Simulation summary

Task: estimate the PBE0@PBE result for MgAl2O4 spinel in Fd-3m.
Answer: theoretical E_gap 7.8 eV

Q: What does SevenNet-0 (machine-learned potential) give for hcp Cd (at 3 GPa)?
A: The mean atomic volume is 21 Å³/atom.
In experiments on Cd (P63/mmc) at ambient pressure, the volume is 21.59 Å³/atom (diffraction).